Computed values

Within DFT-r2SCAN, Mg4Ir7As6 (space group Im-3m) is found to have an average volume per atom of 16 Å³/atom. In experiments on it, the volume is 15.53 Å³/atom (diffraction).